Nb2Pt3 (C2/m) by GGA-PBEsol → average DOS within approximately ±0.4 eV of the Fermi level 0.621 states/eV per atom
monoclinic ScSbO4 (P2_1/c, #14) by r²SCAN → mean nearest-neighbour (NN) distance of antimony for a coordination number of 6 1.989 Å
La2AsSb (P4/mmm), (110) surface, 15.7 Å film by r²SCAN → mean NN distance 3.120 Å, vertical distance between the film's topmost and bottommost nuclei 13.12 Å, smallest interatomic separation 3.001 Å
HfNb2IrO8 (Cmmm) by HSE06 → average DOS within approximately ±0.4 eV of the Fermi level 0.121 states/eV per atom
triclinic intermetallic Au5Ag4Zn4 (P-1, #2) by r²SCAN → lattice parameter a 4.156 Å, b 7.453 Å, unit cell dimension c 7.453 Å
WMoO4 (C2/m), In substituting for Mo, 1 in 6 by GGA-PBEsol → substitution energy E_sub 2.37 eV
CaNi2P4 (Fddd) by r²SCAN → average DOS within approximately ±0.4 eV of the Fermi level 0.371 states/eV per atom
hexagonal Hf4AlC2Te (P-6m2, #187), (11-20) slab, film 8.4 angstroms in thickness by r²SCAN → electron work function 3.63 eV
tetragonal intermetallic Rh4Ni (I4/m, #87), (110) slab, film 12.5 angstroms in thickness by PET-OMat-S (machine-learned potential) → surface formation energy 2.45 J m⁻²
orthorhombic intermetallic Rh2Pt (Pnma, #62) by GGA-PBEsol → bulk elastic modulus 294 GPa [expt.: Rh0.66Pt0.33 (fcc solid solution, Fm-3m): bulk modulus = 259 GPa (300 K, synchrotron XRD in diamond anvil cell)]
φ-AgIn2 (I4/mcm), Hf substituting for In, 1 in 16 by r²SCAN → lattice parameter a 6.857 Å, unit cell dimension c 5.646 Å, mean distance between the dopant and its 15 nearest neighbours 3.311 Å, relative variation of the volume per atom -1.677 %
monoclinic intermetallic YPd8Ga4 (C2/m, #12), mercury on the gallium site, sublattice concentration 1/8 by r2SCAN+rVV10 (remark: doubtful: it includes the strain energy of another functional's geometry) → substitution energy E_sub 1.45 eV